A sheet of In2SeS in R3m (2 layers) was studied in r²SCAN+D3(BJ), where its calculated band gap equals 1.57 eV. In4Al3GaN8 in Pm was studied in SevenNet-0 (machine-learned potential), where its V/N equals 13.4 A^3/atom. Within r²SCAN, a substitutional B impurity at the C site (BC) in magnesium zirconium indium carbide (MgZrInC) in P-6m2 (sublattice concentration 1/8) is found to have a ΔE_sub of 1.18 eV. rock-salt BaTe in Fm-3m was studied in SevenNet-0 (machine-learned potential), where its V/N equals 44.3 A^3/atom. In the lab, it shows a volume of 42.62 Å³/atom (diffraction).